Simulation summary

With DFT (LDA), we obtain for Ni9Pt2Co in P4/mmm a total magnetic moment per atom of 0.68 Bohr magnetons per atom. With DFT-PBE, we obtain for MgO2Zn in P3m1, No. 156 (ordered, space group P3m1, 12% unlike pairs) an energy relative to the P3m1 ordering with 38% unlike pairs of 3.441 meV per atom. Calculations on Ge-IV (at 3 GPa) with GFN1-xTB (tight binding) yield a DOS near E_F (about ±0.2 eV) of 0.172 states/eV per atom. With optB88-vdW, we obtain for MoS2Se6W3 in P3m1, No. 156 a calculated minimum vertical band gap of 1.224 eV. With PW91, we obtain for sellaite (F2Mg) a m_h* (harmonic average over directions) of 3.141 m0. Calculations on rock-salt ClLi ((001) plane strained biaxially by +2%, remaining dimensions unchanged) with GW (G0W0 from PBE) yield a calculated minimum vertical band gap of 8.882 eV. Experimentally, unstrained ClLi (rock salt, Fm-3m) has a band gap of 9.4 eV (mostly low-temperature values). With DFT-PBEsol, we obtain for 4H-SiC in P63mc (-2% uniaxial strain along [11-20]) (remark: without LO-TO splitting) a highest Γ-point phonon frequency of 917 cm-1. In the lab, unstrained SiC (3-layer polytype, F-43m) shows a highest zone-centre phonon of 795 cm⁻¹ (Raman). With DFT-PBE, we obtain for Hg3Ni4Sn3 in P2/m, No. 10 ((001) plane strained biaxially by +1.5%, remaining dimensions unchanged) an average nearest-neighbor distance of 2.684 Å, a smallest first-neighbour distance of nickel of 2.671 Å and a first-shell Ni bond distance (max.) of 3.025 Å. With DFT-r2SCAN, we obtain for Al3As2Sb in I-4m2, No. 119 ((001) plane strained biaxially by +2%, remaining dimensions unchanged) a low-frequency dielectric constant of 11.3. Calculations on B1 LaN with DFT (LDA) yield a calculated band-gap energy of 0.00 eV. With DFT-PBEsol, we obtain for InZn in C2/m, No. 12 a DOS near E_F (about ±0.2 eV) of 0.344 states/eV per atom, a G_VRH of 17.91 GPa, an isotropic Young's modulus in the Voigt–Reuss–Hill (VRH) scheme of 48.49 GPa, a polarization-averaged intraband plasma energy of 10.05 eV, a (ρλ)_avg over directions of 7.352 10⁻¹⁶ Ω m² and a Hill-averaged Poisson ratio of 0.354. Calculations on L10 FePt ((001)-plane biaxial strain: -0.5%) with PW91 yield a DOS near E_F (about ±0.2 eV) of 0.609 states/eV per atom, a Fermi velocity averaged over the Fermi surface of 5.313 10⁵ m/s, a spin polarization near E_F of -27.04 % and a largest local magnetic moment (spin contribution) of 2.828 Bohr magnetons. In the lab, FePt (P4/mmm) shows an ordered moment of 2.8 μB (for Fe, by neutron diffraction, on a bulk sample). Calculations on La2Au4CdGe in R-3m (+2.4% biaxial strain in the (10-10) plane) with DFT-PBEsol yield an a of 4.711 Å, a lattice constant c of 27.45 Å, a ρ of 11.51 g cm⁻³, an average nearest-neighbor distance of 2.876 Å, a smallest first-neighbour distance of gold of 2.808 Å and a first-shell Au bond distance (max.) of 3.692 Å. With DFT (LDA), we obtain for pyrochlore Ge2In2O7 ((001) plane strained biaxially by +2%, remaining dimensions unchanged) a CBM effective mass of 0.18 m0. Calculations on Ga4Te3S in P3m1 (-1% biaxial strain in the (0001) plane) with PET-OMat-S+D3(BJ) (machine-learned potential) (remark: without LO-TO splitting) yield a highest Γ-point phonon frequency of 292 cm-1. Calculations on wurtzite BP with DFT-PBE (remark: doubtful: it includes the strain energy of another functional's geometry) yield an energy difference ΔE with respect to the zincblende phase of 11.23 meV per atom. Calculations on GeLi8O6 in R-3, No. 148 ((0001)-plane biaxial strain: +1.6%) with PET-OMat-S+D3(BJ) (machine-learned potential) yield an energy relative to the unstrained structure of 2.928 meV per atom and an average in-plane stress (tensile positive) of 3.637 GPa. Calculations on Pb2SSe in R-3m, No. 166 with DFT (LDA) (remark: without LO-TO splitting) yield a highest Γ-point phonon frequency of 193 cm-1. With HSE06@PBE, we obtain for AgAlCd2S4 in Pmn2_1, No. 31 ((001) plane strained biaxially by +3%, remaining dimensions unchanged) a calculated minimum vertical band gap of 2.471 eV. Calculations on tetragonal PbTiO3 in P4mm with DFT (LDA) yield a calculated band-gap energy of 1.86 eV. Calculations on CHf3N2 in P2/m, No. 10 ((100)-plane biaxial strain: +2%) with PET-OMAD-S (machine-learned potential) yield an energy relative to the unstrained structure of 13.80 meV per atom and an average in-plane stress (tensile positive) of 9.200 GPa. Calculations on Ga5P4As in R3m with DFT-PBE yield an a of 3.926 Å, a lattice constant c of 48.08 Å, a ρ of 4.249 g cm⁻³ and an average nearest-neighbor distance of 2.391 Å. With rev-vdW-DF2, we obtain for C3GeSi4 in Pmm2, No. 25 (at 4 GPa) an a of 2.794 Å, a length of lattice vector b of 3.001 Å, a lattice constant c of 12.49 Å, a ρ of 3.503 g cm⁻³, an average nearest-neighbor distance of 1.953 Å and a smallest first-neighbour distance of silicon of 1.817 Å. With PBEsol+U, we obtain for MgMnSeTe in Pmm2 (remark: not the ground state) a m_h* (harmonic average over directions) of 0.329 m0, a G_VRH of 12.41 GPa, an isotropic Young's modulus in the Voigt–Reuss–Hill (VRH) scheme of 34.01 GPa, a largest local magnetic moment (spin contribution) of 4.563 Bohr magnetons, a Hill-averaged Poisson ratio of 0.370 and a polycrystalline P-wave velocity of 3.851 km s⁻¹. With DFT-PBE, we obtain for Hg2Na in P6/mmm, No. 191 a DOS near E_F (about ±0.2 eV) of 0.336 states/eV per atom and a Fermi velocity averaged over the Fermi surface of 9.661 10⁵ m/s. Calculations on SnCdS2 in P4/mmm (on the lattice of SnGeS2) with DFT-PBEsol yield a calculated band-gap energy of 0.00 eV. With DFT-PBE, we obtain for PtIr3SiGe3 in Pm a volume per atom of 15.8 A^3/atom. With r²SCANh, we obtain for Hg2MgSTe2 in P3m1, No. 156 (remark: doubtful: the run may have ended in a false, metastable or unconverged electronic or spin state) a calculated minimum vertical band gap of 0.246 eV. Calculations on BiGeSbTe4 in R-3m, No. 166 (ε_[1-100] = +2%, uniaxial) with HSE03 yield a calculated band-gap energy of 0.54 eV. Measurements on unstrained BiGeSbTe4 (trigonal, R-3m) find a band gap of 0.2 eV. With AM05, we obtain for B20 MnSi a total magnetic moment per atom of 0.42 Bohr magnetons per atom. As measured, MnSi (P213) has a saturation moment per atom of 0.2 μB (cubic B20, single crystal, SQUID magnetometry). Calculations on O4TaTi in Cmmm, No. 65 with DFT (LDA) yield a total magnetic moment per atom of 0.00 Bohr magnetons per atom. Calculations on Al2Ge2O5 in P-3m1, No. 164 with r²SCAN+rVV10 yield a volume per atom of 10.8 A^3/atom.